L10 NiFe in P4/mmm, at a pressure of 15 GPa by PBEsol → density of states at the Fermi level 0.586 states/eV per atom, mean Fermi velocity ⟨vF⟩ 4.762 10⁵ m/s, spin polarization near EF -13.26 %, maximum site-projected spin moment 2.381 μB; vs measured: NiFe (alloy, Fm-3m) at ambient pressure: ordered moment = 2.6 μB (for Fe, neutron diffuse scattering)
monoclinic Ta5Nb in P2/m, +2.4% uniaxial strain parallel to [001] by RPBE → density of states at the Fermi level 1.256 states/eV per atom
orthorhombic VRuO4 in Cmmm, -2.4% uniaxial strain parallel to [001] by vdW-DF-cx → density of states at the Fermi level 0.541 states/eV per atom, E_strain 4.354 meV/atom, tension-positive uniaxial stress -6.625 GPa
hexagonal Co2Cu2InGa in P-6m2 by AM05 → density of states at the Fermi level 0.690 states/eV per atom, spin polarization near EF -32.87 %, maximum site-projected spin moment 1.084 μB
HfZr3N4 in P4/mmm by LDA → density of states at the Fermi level 0.313 states/eV per atom
tetragonal Sr2Mn2ZnBi3 in I4mm by PBEsol → density of states at the Fermi level 0.628 states/eV per atom, spin polarization near EF -20.12 %, maximum site-projected spin moment 3.473 μB
trigonal Ta2WC3 in P-3m1 by PBE → density of states at the Fermi level 0.397 states/eV per atom
tetragonal Co2ZrTi2 in I4/mmm by r2SCAN → density of states at the Fermi level 1.080 states/eV per atom
orthorhombic CoB in Cmcm, +1.2% uniaxial strain parallel to [100] by PBEsol → density of states at the Fermi level 0.356 states/eV per atom, mean Fermi velocity ⟨vF⟩ 3.138 10⁵ m/s
FeCoSb4 in P2/m by PBE → density of states at the Fermi level 0.414 states/eV per atom, spin polarization near EF 8.54 %, maximum site-projected spin moment 0.567 μB
HfTaC2 in R-3m by WC → density of states at the Fermi level 0.283 states/eV per atom, mean Fermi velocity ⟨vF⟩ 7.986 10⁵ m/s
tetragonal WTaGeSi3 in P4mm, shear strain of +4.5% between the [100] and [001] directions by PBE → density of states at the Fermi level 0.223 states/eV per atom
hexagonal MgAu3 in P63/mmc by PBEsol (remark: doubtful) → density of states at the Fermi level 0.250 states/eV per atom
monoclinic Pd3PtGe2Sn2 in Pm by PBEsol → density of states at the Fermi level 0.238 states/eV per atom
Zn2PI in P-6m2 by PBEsol → density of states at the Fermi level 0.186 states/eV per atom, mean Fermi velocity ⟨vF⟩ 5.464 10⁵ m/s
bcc Sb by PBEsol → density of states at the Fermi level 0.586 states/eV per atom, mean Fermi velocity ⟨vF⟩ 14.47 10⁵ m/s